Computed values

| crystal | symmetry | case | theory | remark | result | lab value |
|---|---|---|---|---|---|---|
| TiSiN2O | Cm | - | SevenNet-0 (machine-learned potential) | without LO-TO splitting | highest optical phonon frequency at Γ 997 cm-1 | - |
| orthorhombic SnO | Cmce | - | rVV10 | - | formation energy from the elements -1.32 eV/atom | SnO (P4/nmm): formation enthalpy = -280.7 kJ/mol, or -1.455 eV/atom (298 K) |
| tetragonal HfSi3C4 | P-4m2 | - | GFN1-xTB (tight binding) | - | calculated energy gap 1.03 eV | - |
| Fe2B | I4/mcm | - | GGA-PBEsol | - | volume per atom 8.6 Å³ per atom | volume = 9.24 Å³/atom (diffraction) |
| trigonal Fe3Co2Mn | P-3m1 | (10-10) in-plane biaxial strain of +2% | GGA-PBEsol | - | unit-cell parameter c 4.943 Å; ρ_calc 8.372 g/cm³; mean nearest-neighbour distance 2.408 Å; smallest first-neighbour distance of cobalt 2.408 Å; maximum distance from Co to its first-shell neighbors 2.479 Å | - |
| trigonal AlB2As2P | P3m1 | - | PW91 | doubtful: it includes the strain energy of another functional's geometry | formation energy from the elements -0.05 eV/atom | - |
| orthorhombic InGaAlSb3 | Imm2 | (100) in-plane biaxial strain of +1% | GGA-PBEsol | - | cell parameter a 4.402 Å; b lattice parameter 4.481 Å; unit-cell parameter c 18.97 Å; ρ_calc 5.119 g/cm³; mean nearest-neighbour distance 2.703 Å; smallest first-neighbour distance of aluminum 2.689 Å | - |
| simple cubic Sb | - | - | GGA-PBEsol | - | bulk modulus B0 64 GPa | Sb (R-3m): bulk modulus = 39.7 GPa (298 K, high-pressure X-ray diffraction) |